First-principles data

formula, symmetry, case, theory, result, measured
InAlAsSb, R3m, "(11-20) surface, 4.3 Å film", optB88-vdW, electron affinity 3.8 eV, -
MoTe2, P21/m, "sheet, 3 layers", PBE+D3(BJ), computed band gap 0.0 eV, "MoTe2 (P21/m): band gap = 0.01 eV (film, 1 layer, Arrhenius fit of resistance near charge neutrality)"